{"compound": "TaMnPd6", "space_group": "P4/mmm", "system": "at 10 GPa", "method": "PBEsol+SOC", "magnetization M [Bohr magnetons per atom]": 0.6}
{"compound": "BiPbPd6", "space_group": "P4/mmm, #123", "method": "HSE06", "remark": "doubtful: it includes the strain energy of another functional's geometry", "ΔH_f [eV per atom]": -0.5}
{"compound": "oxammite (C2H10N2O5)", "system": "external pressure of 4 GPa", "method": "r²SCAN+D3(BJ)", "remark": "doubtful: two programs disagree under rVV10", "c-axis lattice parameter [Å]": 3.311, "experiment": "C2H10N2O5 (P21212): a = 8.027, b = 10.298, c = 3.816 Å (diffraction, on the paper's own axes)"}
{"compound": "Pt3CoCu6Al2", "space_group": "Cm", "method": "SevenNet-0 (machine-learned potential)", "remark": "without LO-TO splitting", "highest optical phonon frequency at Γ [cm⁻¹]": 342}
{"compound": "Hf2Zr2C2SeS", "space_group": "P3m1", "system": "P3m1 order with 5% unlike pairs", "method": "r²SCAN-L", "calculated bandgap energy [eV]": 0.0}
{"compound": "MnGeF4", "space_group": "C2/c", "method": "HLE16", "largest atomic spin magnetic moment [Bohr magnetons]": 4.726}
{"compound": "CuIn5Ni2", "space_group": "Imm2, #44", "method": "PBEsol", "ΔH_f [eV per atom]": 0.0}
{"compound": "CO2", "space_group": "R-3c, #167", "system": "external pressure of 1 GPa", "method": "HSE06+D3", "average volume per atom [Å^3/atom]": 14, "experiment": "CO2 (Pa-3) at ambient pressure: volume = 14.82 Å³/atom (150 K, diffraction)"}